DFT results

rhombohedral GaInSeTe (space group R3m) by PBE+D3(BJ) => incompressibility 27 GPa
wurtzite ZnTe (space group P63mc) by DFT-PBE (remark: without LO-TO splitting) => highest-frequency Γ mode without LO–TO splitting 171 cm-1; vs experimental value: ZnTe (F-43m): highest zone-centre phonon = 176.8 cm⁻¹ (inelastic neutron scattering at room temperature)